beta-GeO8P2Sr (uniaxial [010] strain of +1%, laterally clamped) was studied in optB88-vdW, where its calculated smallest valence-to-conduction band gap at the same k-point equals 4.590 eV.
rhombohedral AcH6Rh (R-3m, #166) ((0001) biaxial strain, ε_∥ = -3%, ε_⊥ = 0) was studied in sX-LDA, where its calculated smallest valence-to-conduction band gap at the same k-point equals 2.684 eV, its strain energy equals 11.87 meV per atom and its half-trace of the in-plane stress tensor (compression negative) equals -6.612 GPa.
Within evGW0@r2SCAN, monoclinic FH2K2Na (Cm, #8) (biaxial ε_∥ = -2.4%, (001) plane) is found to have a calculated smallest valence-to-conduction band gap at the same k-point of 6.931 eV.
Within evGW@r2SCAN, orthorhombic O4Tl3V (Imm2, #44) is found to have a calculated smallest valence-to-conduction band gap at the same k-point of 4.439 eV.
tetragonal Al4GaN2P3 (I-4m2, #119) (biaxial ε_∥ = +1.6%, (001) plane) was studied in HSE06 hybrid DFT, where its calculated smallest valence-to-conduction band gap at the same k-point equals 0.775 eV, its strain energy equals 4.252 meV per atom and its half-trace of the in-plane stress tensor (compression negative) equals 2.678 GPa.
Within HSE06 hybrid DFT, ZnSiN2 (P3m1) is found to have a calculated smallest valence-to-conduction band gap at the same k-point of 2.070 eV.
Within HSE06 hybrid DFT, Ag2ZnPbSe4 (I-4) is found to have a calculated smallest valence-to-conduction band gap at the same k-point of 0.319 eV and a directional harmonic mean hole mass ⟨1/m_h*⟩⁻¹ of 0.127 m₀.
Within r2SCAN+rVV10, trigonal Hf2SSe5Zr (P3m1, #156) (-0.5% [11-20] uniaxial strain) is found to have a calculated smallest valence-to-conduction band gap at the same k-point of 1.179 eV.
orthorhombic Li2Se3Sn (Imm2, #44) was studied in SG4, where its calculated smallest valence-to-conduction band gap at the same k-point equals 1.075 eV.
monoclinic CdK2S4Sn (C2, #5) (-0.8% [010] uniaxial strain) was studied in HSE06 hybrid DFT, where its calculated smallest valence-to-conduction band gap at the same k-point equals 2.954 eV.
Within rev-vdW-DF2, r-BN (+2% [11-20] uniaxial strain) is found to have a calculated smallest valence-to-conduction band gap at the same k-point of 4.596 eV. Measurements on BN (hexagonal (layered), P63/mmc) find a smallest direct gap of 6.42 eV (film, 300 K, photocurrent excitation spectroscopy).
Within HSE06 hybrid DFT, Pb7SSe5Te (R3m) is found to have a calculated smallest valence-to-conduction band gap at the same k-point of 0.708 eV.